Simulation summary

| formula | symmetry | system | functional | remark | result | observed |
|---|---|---|---|---|---|---|
| CrCo3S4 | P-43m | -1% biaxial strain in the (001) plane | DFT-PBEsol | - | E_strain 1.703 meV atom⁻¹; average of the two in-plane principal stresses (tension taken as positive) -1.593 GPa | - |
| ordered Sn₀.₅Ge₀.₁₂₅Si₀.₃₇₅ | Cm | under biaxial strain of +0.8% in the (001) plane | DFT-r2SCAN | - | unit-cell parameter a 14.26 Å; b 4.293 Å; unit-cell edge length c 7.371 Å; crystal density 4.724 g/cc; mean NN distance 2.509 Å; minimum first-shell distance around Si 2.368 Å | - |
| CdHg₂ZnS₄ | Ama2 | - | optB88-vdW | doubtful: it includes the strain energy of another functional's geometry | E_f -0.63 eV per atom | - |
| AlGeP | P3m1 | - | rSCAN | - | me* 0.35 m_e | - |
| PbSnZnSe3 | P3m1 | - | DFT-r2SCAN | doubtful: it relaxed to a cell whose proportions differ from the given one's by over 8% | me* 0.30 m_e | - |
| ordered W₀.₅Mo₀.₅Se₂ | Cmm2 | - | PBEsol+DMFT | - | theoretical bandgap energy 0.98 eV | W0.5Mo0.5Se2 (monolayer, P63/mmc): optical gap 1.57 eV (monolayer, 300 K, photoluminescence) |
| ReFeCoGe | F-43m | - | DFT-PBEsol | - | lowest optical phonon frequency at Γ (imaginary shown as negative) 155.4 cm⁻¹ | - |
| Pt₅Ni₄Au | P4/mmm | - | DFT (LDA) | doubtful | cell volume per atom 13.1 Å³/atom | - |